{"formula": "delafossite AgInO2", "sg": "R-3m", "xc": "hybrid DFT (HSE06)", "theoretical largest energy gap near the Fermi level [eV]": 1.699, "theoretical energy of the lowest unoccupied state relative to the highest occupied state [eV]": 1.699, "observed": "optical gap = 1.9 eV (optical onset)"}
{"formula": "monoclinic CaOF", "sg": "C2/m, No. 12", "case": "P_O, 1 in 8", "xc": "hybrid DFT (HSE06)", "theoretical largest energy gap near the Fermi level [eV]": 2.015, "theoretical energy of the lowest unoccupied state relative to the highest occupied state [eV]": 1.551, "total spin magnetic moment of the cell [μB]": 1, "maximum spin magnetic moment on a single atom [μB]": 0.150}